YVO4 (I41/amd), at 300 K
functional: r2SCAN
lattice thermal conductivity (a): 8.1 W/(m K)
lattice thermal conductivity (b): 8.1 W/(m K)
lattice thermal conductivity (c): 12 W/(m K)
experiment: thermal conductivity = 8.9 W/(m K) (in the basal plane, 295 K, quasi-one-dimensional flash method), thermal conductivity = 9.5 W/(m K) (single crystal, along c, undoped, approximate literature average)

Sc3AsTe3 (P21/m), at 600 K
functional: r²SCAN+rVV10
lattice thermal conductivity: 2.2 W/(m K)
isotopically pure lattice thermal conductivity: 2.2 W/(m K)
lattice thermal conductivity in 100 nm grains: 1.6 W/(m K)
lattice thermal diffusivity: 1.4 mm²/s
isochoric heat capacity: 1.54 MJ/(m³ K)
heat capacity weighted anharmonic linewidth percent of frequency: 2.6

manganese aluminate (MnAl2O4) (Imma), evaluated at temperature T = 300 K
functional: r²SCAN+U
lattice thermal conductivity: 15 W/(m K)
isotopically pure lattice thermal conductivity: 15 W/(m K)
lattice thermal conductivity in 100 nm grains: 8.6 W/(m K)
lattice thermal diffusivity: 5.1 mm²/s
isochoric heat capacity: 2.97 MJ/(m³ K)
heat capacity weighted anharmonic linewidth percent of frequency: 1.4

strontium orthogermanate (Sr2GeO4) (Fddd), evaluated at temperature T = 300 K
functional: r2SCAN
lattice thermal conductivity: 5.1 W/(m K)
isotopically pure lattice thermal conductivity: 5.1 W/(m K)
lattice thermal conductivity in 100 nm grains: 3.5 W/(m K)
lattice thermal diffusivity: 2.4 mm²/s
isochoric heat capacity: 2.07 MJ/(m³ K)
heat capacity weighted anharmonic linewidth percent of frequency: 2.9

FO3Ra2Sc (I4mm), evaluated at temperature T = 600 K
functional: r2SCAN
lattice thermal conductivity (a): 2.6 W/(m K)
lattice thermal conductivity (b): 2.6 W/(m K)
lattice thermal conductivity (c): 1.4 W/(m K)

PtGeS4 (C2/m), at 600 K
functional: r²SCAN+rVV10
lattice thermal conductivity (a): 1.8 W/(m K)
lattice thermal conductivity (b): 16 W/(m K)
lattice thermal conductivity (c): 15 W/(m K)

Ca2ScTaO6 (calcium scandium tantalum oxide) (P2_1/m), evaluated at temperature T = 600 K
functional: r2SCAN
lattice thermal conductivity (a): 2.3 W/(m K)
lattice thermal conductivity (b): 2.8 W/(m K)
lattice thermal conductivity (c): 2.2 W/(m K)

Na2LiIrO4 (sodium lithium iridium oxide) (P2/m), evaluated at temperature T = 300 K
functional: r2SCAN
lattice thermal conductivity (a): 3.9 W/(m K)
lattice thermal conductivity (b): 14 W/(m K)
lattice thermal conductivity (c): 4.5 W/(m K)

chalcopyrite silver indium telluride, evaluated at temperature T = 300 K
functional: r²SCAN+rVV10
lattice thermal conductivity: 1.6 W/(m K)
isotopically pure lattice thermal conductivity: 1.6 W/(m K)
lattice thermal conductivity in 100 nm grains: 0.90 W/(m K)
lattice thermal diffusivity: 1.3 mm²/s
isochoric heat capacity: 1.21 MJ/(m³ K)
heat capacity weighted anharmonic linewidth percent of frequency: 5.0
experiment: thermal conductivity = 0.8 W/(m K) (chalcopyrite, polycrystal, total thermal conductivity)

GdIS (Pmmn), evaluated at temperature T = 600 K
functional: r²SCAN+rVV10
lattice thermal conductivity: 0.84 W/(m K)
isotopically pure lattice thermal conductivity: 0.85 W/(m K)
lattice thermal conductivity in 100 nm grains: 0.77 W/(m K)
lattice thermal diffusivity: 0.72 mm²/s
isochoric heat capacity: 1.17 MJ/(m³ K)
heat capacity weighted anharmonic linewidth percent of frequency: 5.9

Ba2Zn7F18 (barium zinc fluoride) (P-1), evaluated at temperature T = 300 K
functional: r2SCAN
lattice thermal conductivity (a): 1.8 W/(m K)
lattice thermal conductivity (b): 1.9 W/(m K)
lattice thermal conductivity (c): 1.8 W/(m K)

Nd4Cu2O7 (C2/m), at 300 K
functional: r2SCAN
lattice thermal conductivity (a): 1.8 W/(m K)
lattice thermal conductivity (b): 4.2 W/(m K)
lattice thermal conductivity (c): 3.1 W/(m K)

barium magnesium disilicate (Ba2MgSi2O7) (P-42_1m), evaluated at temperature T = 300 K
functional: r2SCAN
lattice thermal conductivity (a): 4.1 W/(m K)
lattice thermal conductivity (b): 4.1 W/(m K)
lattice thermal conductivity (c): 2.7 W/(m K)

C14H12Co3N2O12 (P-1), evaluated at temperature T = 300 K
functional: r²SCAN+rVV10
lattice thermal conductivity: 2.9 W/(m K)
isotopically pure lattice thermal conductivity: 2.9 W/(m K)
lattice thermal conductivity in 100 nm grains: 2.4 W/(m K)
lattice thermal diffusivity: 1.4 mm²/s
isochoric heat capacity: 2.13 MJ/(m³ K)
heat capacity weighted anharmonic linewidth percent of frequency: 4.7

Sr3AlN3 (strontium aluminum nitride) (P6_3/m), evaluated at temperature T = 300 K
functional: r2SCAN
lattice thermal conductivity (a): 4.2 W/(m K)
lattice thermal conductivity (b): 4.2 W/(m K)
lattice thermal conductivity (c): 6.9 W/(m K)

Bi2ClErO4 (P4/mmm), evaluated at temperature T = 600 K
functional: r2SCAN
lattice thermal conductivity: 3.2 W/(m K)
isotopically pure lattice thermal conductivity: 3.2 W/(m K)
lattice thermal conductivity in 100 nm grains: 2.7 W/(m K)
lattice thermal diffusivity: 1.3 mm²/s
isochoric heat capacity: 2.40 MJ/(m³ K)
heat capacity weighted anharmonic linewidth percent of frequency: 6.5

breyite (calcium metasilicate) (P-1), evaluated at temperature T = 300 K
functional: r2SCAN
lattice thermal conductivity (a): 2.8 W/(m K)
lattice thermal conductivity (b): 2.8 W/(m K)
lattice thermal conductivity (c): 2.8 W/(m K)
experiment: thermal conductivity = 4.03 W/(m K) (wollastonite, polycrystal, 298 K), thermal conductivity = 2.6 W/(m K) (wollastonite, ceramic)

SrGaPO (P63mc), at 300 K
functional: r2SCAN
lattice thermal conductivity (a): 12 W/(m K)
lattice thermal conductivity (b): 12 W/(m K)
lattice thermal conductivity (c): 7.4 W/(m K)

La3Au3Sb4 (lanthanum gold antimonide) (I-43d), evaluated at temperature T = 600 K
functional: r²SCAN+rVV10
lattice thermal conductivity: 0.86 W/(m K)
isotopically pure lattice thermal conductivity: 0.91 W/(m K)
lattice thermal conductivity in 100 nm grains: 0.67 W/(m K)
lattice thermal diffusivity: 0.55 mm²/s
isochoric heat capacity: 1.57 MJ/(m³ K)
heat capacity weighted anharmonic linewidth percent of frequency: 3.2

LaY7O12 (lanthanum yttrium oxide) (C2/c), evaluated at temperature T = 300 K
functional: r2SCAN
lattice thermal conductivity (a): 7.9 W/(m K)
lattice thermal conductivity (b): 8.0 W/(m K)
lattice thermal conductivity (c): 8.0 W/(m K)

P2Se6Sn (R3), evaluated at temperature T = 300 K
functional: r²SCAN+rVV10
lattice thermal conductivity: 2.2 W/(m K)
isotopically pure lattice thermal conductivity: 2.2 W/(m K)
lattice thermal conductivity in 100 nm grains: 1.4 W/(m K)
lattice thermal diffusivity: 1.5 mm²/s
isochoric heat capacity: 1.45 MJ/(m³ K)
heat capacity weighted anharmonic linewidth percent of frequency: 1.5

KLiS (potassium lithium sulfide) (P4/nmm), evaluated at temperature T = 600 K
functional: r2SCAN
lattice thermal conductivity (a): 1.9 W/(m K)
lattice thermal conductivity (b): 1.9 W/(m K)
lattice thermal conductivity (c): 1.1 W/(m K)

morinite (NaCa2Al2(PO4)2(OH)F4·2H2O), evaluated at temperature T = 600 K
functional: r2SCAN
lattice thermal conductivity (a): 1.9 W/(m K)
lattice thermal conductivity (b): 1.8 W/(m K)
lattice thermal conductivity (c): 1.5 W/(m K)

ordered BeSnAs1.5P0.5 (C2), evaluated at temperature T = 300 K
functional: r2SCAN
lattice thermal conductivity: 24 W/(m K)
isotopically pure lattice thermal conductivity: 26 W/(m K)
lattice thermal conductivity in 100 nm grains: 7.2 W/(m K)
lattice thermal diffusivity: 15 mm²/s
isochoric heat capacity: 1.65 MJ/(m³ K)
heat capacity weighted anharmonic linewidth percent of frequency: 0.41

Ru-Al compound RuAl2 (I4/mmm), evaluated at temperature T = 300 K
functional: r2SCAN
lattice thermal conductivity: 23 W/(m K)
isotopically pure lattice thermal conductivity: 24 W/(m K)
lattice thermal conductivity in 100 nm grains: 16 W/(m K)
lattice thermal diffusivity: 8.9 mm²/s
isochoric heat capacity: 2.59 MJ/(m³ K)
heat capacity weighted anharmonic linewidth percent of frequency: 0.66
experiment: RuAl2 (Fddd): thermal conductivity = 13 W/(m K) (polycrystal, 89% dense, 295 K, total conductivity of a poor electrical conductor)

AsFeO6Sr2 (Fm-3m), evaluated at temperature T = 600 K
functional: r²SCAN+U
lattice thermal conductivity: 3.3 W/(m K)
isotopically pure lattice thermal conductivity: 3.3 W/(m K)
lattice thermal conductivity in 100 nm grains: 3.1 W/(m K)
lattice thermal diffusivity: 0.96 mm²/s
isochoric heat capacity: 3.41 MJ/(m³ K)
heat capacity weighted anharmonic linewidth percent of frequency: 6.1

Zr2TiO6 (zirconium titanium oxide) (P4_2/mnm), evaluated at temperature T = 300 K
functional: r2SCAN
lattice thermal conductivity (a): 4.4 W/(m K)
lattice thermal conductivity (b): 4.4 W/(m K)
lattice thermal conductivity (c): 5.0 W/(m K)

inverse spinel cobalt gallate (Imma), evaluated at temperature T = 300 K
functional: r²SCAN+U
lattice thermal conductivity (a): 28 W/(m K)
lattice thermal conductivity (b): 28 W/(m K)
lattice thermal conductivity (c): 28 W/(m K)
experiment: CoGa2O4 (spinel, Fd-3m): thermal conductivity = 13.4 W/(m K) (single crystal, 298 K)

InMg2N4Sb (Pmn2_1), evaluated at temperature T = 600 K
functional: r2SCAN
lattice thermal conductivity: 21 W/(m K)
isotopically pure lattice thermal conductivity: 21 W/(m K)
lattice thermal conductivity in 100 nm grains: 9.6 W/(m K)
lattice thermal diffusivity: 7.6 mm²/s
isochoric heat capacity: 2.73 MJ/(m³ K)
heat capacity weighted anharmonic linewidth percent of frequency: 1.1

CoCrS3 (P21/m), at 300 K
functional: r2SCAN
lattice thermal conductivity: 12 W/(m K)
isotopically pure lattice thermal conductivity: 12 W/(m K)
lattice thermal conductivity in 100 nm grains: 7.2 W/(m K)
lattice thermal diffusivity: 5.4 mm²/s
isochoric heat capacity: 2.21 MJ/(m³ K)
heat capacity weighted anharmonic linewidth percent of frequency: 0.72

BaSn2O3 (barium tin oxide) (C2), evaluated at temperature T = 300 K
functional: r2SCAN
lattice thermal conductivity (a): 1.4 W/(m K)
lattice thermal conductivity (b): 1.1 W/(m K)
lattice thermal conductivity (c): 1.1 W/(m K)

FMgSbSr (P4/nmm), evaluated at temperature T = 600 K
functional: r2SCAN
lattice thermal conductivity: 1.6 W/(m K)
isotopically pure lattice thermal conductivity: 1.6 W/(m K)
lattice thermal conductivity in 100 nm grains: 1.3 W/(m K)
lattice thermal diffusivity: 0.91 mm²/s
isochoric heat capacity: 1.73 MJ/(m³ K)
heat capacity weighted anharmonic linewidth percent of frequency: 6.0